First-principles data

Task: estimate the rev-vdW-DF2 result for calcium chloride (CaCl₂) (R-3m, rhombohedral).
Answer: C33 17.80 GPa, C44 8.21 GPa and VRH Poisson's ratio 0.269

Q: What does GFN1-xTB (tight binding) give for germanium carbide (GeC) (P3m1, trigonal)?
A: The C33 is 350.5 GPa, the C44 is 94.12 GPa, the VRH Poisson's ratio is 0.223, the HV (empirical estimate) is 16.41 GPa, the longitudinal acoustic velocity (polycrystalline average) is 7.343 km/s and the isotropic aggregate VS is 4.383 km/s.

Q: What does r2SCAN give for NbSiBi (P4/nmm, tetragonal)?
A: The C33 is 174.1 GPa, the C44 is 97.50 GPa, the VRH Poisson's ratio is 0.212, the longitudinal acoustic velocity (polycrystalline average) is 4.992 km/s, the isotropic aggregate VS is 3.019 km/s and the θD from elastic constants is 368.7 K.

Q: What does PBE give for LaLuGa₂O₆ (P4/mmm, tetragonal)?
A: The C33 is 317.5 GPa, the C44 is 78.33 GPa, the VRH Poisson's ratio is 0.288, the longitudinal acoustic velocity (polycrystalline average) is 6.150 km/s, the isotropic aggregate VS is 3.354 km/s and the θD from elastic constants is 493.2 K.

Task: estimate the PBEsol result for WMo7N8 (P3m1).
Answer: C33 774.0 GPa, C44 290.8 GPa, VRH Poisson's ratio 0.245, longitudinal acoustic velocity (polycrystalline average) 8.118 km/s, isotropic aggregate VS 4.716 km/s and θD from elastic constants 726.8 K

Experiment gives InP (F-43m) a Poisson's ratio of 0.292 (isotropic average of measured elastic constants), a microindentation hardness of 540 kgf/mm², or 5.3 GPa and a transverse speed of sound of 3.1 km/s. Experiment gives InP (zincblende, F-43m) a longitudinal speed of sound of 5.13 km/s (300 K).
Task: estimate the PBE result for wurtzite indium phosphide.
Answer: C33 120.2 GPa, C44 25.94 GPa, VRH Poisson's ratio 0.278, HV (empirical estimate) 4.692 GPa, longitudinal acoustic velocity (polycrystalline average) 4.695 km/s and isotropic aggregate VS 2.605 km/s

Task: estimate the GFN1-xTB (tight binding) result for Mo₃ReS₈ (P-6m2, hexagonal) (remark: doubtful: it relaxed to a cell whose proportions differ from the given one's by over 8%).
Answer: C33 78.80 GPa and C44 5.08 GPa

Q: What does PBE give for wurtzite beryllium selenide?
A: The C33 is 172.9 GPa and the C44 is 44.27 GPa.

Task: estimate the PBEsol result for SnSi₂ (I-4m2, tetragonal).
Answer: C33 112.8 GPa, C44 52.85 GPa, VRH Poisson's ratio 0.245, HV (empirical estimate) 6.524 GPa, longitudinal acoustic velocity (polycrystalline average) 5.684 km/s and isotropic aggregate VS 3.302 km/s

As measured, GeO2 (P42/mnm) has a C33 of 599.4 GPa (single crystal, ultrasonics), a C44 of 161.5 GPa (rutile structure, 298 K), a Poisson's ratio of 0.256 (rutile, 293 K, Hill average of single-crystal elastic constants, ultrasonic pulse), a longitudinal speed of sound of 8.56 km/s (rutile, 293 K, Hill average of single-crystal elastic constants, ultrasonic pulse), a transverse speed of sound of 4.9 km/s (rutile, 298 K) and a Debye temperature of 773.3 K (rutile, 293 K, from elastic constants, Hill average of single-crystal elastic constants, ultrasonic pulse).
Q: What does PBE+D3(BJ) give for tetragonal germanium dioxide?
A: The C33 is 508.7 GPa, the C44 is 136.8 GPa, the VRH Poisson's ratio is 0.255, the longitudinal acoustic velocity (polycrystalline average) is 7.975 km/s, the isotropic aggregate VS is 4.571 km/s and the θD from elastic constants is 711.7 K.

Q: What does PBE give for GaBAs₂ (P-4m2, tetragonal)?
A: The C33 is 168.3 GPa, the C44 is 76.26 GPa, the VRH Poisson's ratio is 0.203, the HV (empirical estimate) is 9.712 GPa, the longitudinal acoustic velocity (polycrystalline average) is 5.777 km/s and the isotropic aggregate VS is 3.526 km/s.

Task: estimate the LDA result for P-gold(I) bromide.
Answer: C33 27.36 GPa, C44 8.06 GPa and VRH Poisson's ratio 0.335

Q: What does PBEsol give for AgCu₇O₄ (R-3m, rhombohedral)?
A: The C33 is 107.8 GPa, the C44 is 4.61 GPa, the VRH Poisson's ratio is 0.480 and the longitudinal acoustic velocity (polycrystalline average) is 4.324 km/s.

Q: What does PBEsol give for InZn₄As₃ (P4/mmm, tetragonal)?
A: The C33 is 72.00 GPa, the C44 is 7.33 GPa, the VRH Poisson's ratio is 0.363, the longitudinal acoustic velocity (polycrystalline average) is 3.129 km/s, the isotropic aggregate VS is 1.451 km/s and the θD from elastic constants is 178.5 K.

Task: estimate the PBE result for Y₂InN₃ (P-3m1, trigonal).
Answer: C33 295.8 GPa, C44 71.82 GPa, VRH Poisson's ratio 0.268, longitudinal acoustic velocity (polycrystalline average) 6.454 km/s, isotropic aggregate VS 3.635 km/s and θD from elastic constants 497.9 K

When GaAs (F-43m) is measured, the Poisson's ratio is 0.24, the Knoop hardness is 750 kgf/mm² (300 K), the longitudinal speed of sound is 5.24 km/s and the transverse speed of sound is 3.35 km/s (300 K).
Task: estimate the r2SCAN result for wurtzite gallium arsenide.
Answer: C33 165.5 GPa, C44 38.03 GPa, VRH Poisson's ratio 0.241, HV (empirical estimate) 7.019 GPa, longitudinal acoustic velocity (polycrystalline average) 5.093 km/s and isotropic aggregate VS 2.977 km/s

Task: estimate the PBEsol result for ε-tantalum nitride (P-62m, hexagonal).
Answer: C33 709.6 GPa, C44 207.1 GPa, VRH Poisson's ratio 0.245, longitudinal acoustic velocity (polycrystalline average) 6.392 km/s, isotropic aggregate VS 3.714 km/s and θD from elastic constants 549.4 K

Task: estimate the LDA result for InBNSb (R3m).
Answer: C33 231.3 GPa and C44 34.30 GPa

Q: What does PBEsol give for delafossite copper indium oxide (R-3m, rhombohedral)?
A: The C33 is 336.5 GPa and the C44 is 17.67 GPa.

Task: estimate the PBEsol result for Ta₂CP (P6₃/mmc, hexagonal).
Answer: C33 446.7 GPa, C44 221.4 GPa, VRH Poisson's ratio 0.239, longitudinal acoustic velocity (polycrystalline average) 6.093 km/s, isotropic aggregate VS 3.568 km/s and θD from elastic constants 497.9 K

Task: estimate the PBE result for lithium osmate (LiOsO₃) (R-3c, rhombohedral).
Answer: C33 219.3 GPa and C44 110.3 GPa

Q: What does PBEsol give for In₂ScAlO₆ (P-6m2, hexagonal)?
A: The C33 is 280.2 GPa, the C44 is 80.87 GPa, the VRH Poisson's ratio is 0.323, the longitudinal acoustic velocity (polycrystalline average) is 7.013 km/s, the isotropic aggregate VS is 3.583 km/s and the θD from elastic constants is 524.3 K.

Task: estimate the vdW-DF2 result for Sn₂GePb (P-4m2, tetragonal).
Answer: C33 37.51 GPa, C44 14.93 GPa, VRH Poisson's ratio 0.310, longitudinal acoustic velocity (polycrystalline average) 2.774 km/s, isotropic aggregate VS 1.456 km/s and θD from elastic constants 142.2 K

Q: What does r2SCAN give for trirutile-type lithium hexafluorotitanate?
A: The C33 is 109.8 GPa, the C44 is 31.73 GPa, the VRH Poisson's ratio is 0.258, the longitudinal acoustic velocity (polycrystalline average) is 5.731 km/s, the isotropic aggregate VS is 3.273 km/s and the θD from elastic constants is 493.9 K.

Q: What does PBE+D3(BJ) give for MoCrS₄ (P-6m2, hexagonal)?
A: The C33 is 58.51 GPa and the C44 is 19.95 GPa.

Q: What does PBEsol give for ordered Cd₀.₅Zn₀.₅Te (P3m1, trigonal)?
A: The C33 is 86.74 GPa, the C44 is 14.71 GPa, the VRH Poisson's ratio is 0.326, the longitudinal acoustic velocity (polycrystalline average) is 3.425 km/s, the isotropic aggregate VS is 1.739 km/s and the θD from elastic constants is 184.7 K.

Task: estimate the r2SCAN result for CdZn₂Te₃ (P6₃mc, hexagonal).
Answer: C33 92.24 GPa and C44 16.26 GPa

Task: estimate the PBE result for ordered W₀.₅Mo₀.₅N (P3m1, trigonal).
Answer: C33 623.5 GPa and C44 50.56 GPa

Q: What does PBEsol give for CdZnSi₂O₆ (R3, rhombohedral)?
A: The C33 is 161.0 GPa, the C44 is 28.81 GPa, the VRH Poisson's ratio is 0.307, the longitudinal acoustic velocity (polycrystalline average) is 6.331 km/s, the isotropic aggregate VS is 3.341 km/s and the θD from elastic constants is 519.5 K.

Q: What does r2SCAN give for Al5GaAs6 (P31m)?
A: The C33 is 161.4 GPa, the C44 is 36.21 GPa, the VRH Poisson's ratio is 0.255, the HV (empirical estimate) is 6.671 GPa, the longitudinal acoustic velocity (polycrystalline average) is 5.822 km/s and the isotropic aggregate VS is 3.341 km/s.

Task: estimate the LDA result for In₂AlSb₃ (P3m1, trigonal).
Answer: C33 94.32 GPa, C44 22.53 GPa, VRH Poisson's ratio 0.281, HV (empirical estimate) 3.850 GPa, longitudinal acoustic velocity (polycrystalline average) 3.935 km/s and isotropic aggregate VS 2.173 km/s

Q: What does PBE+D3(BJ) give for ordered Zr₀.₅Ti₀.₅Se₂ (P-3m1, trigonal) (using the ZrTiS₄ cell parameters)?
A: The C33 is 149.2 GPa, the C44 is 43.14 GPa and the VRH Poisson's ratio is 0.253.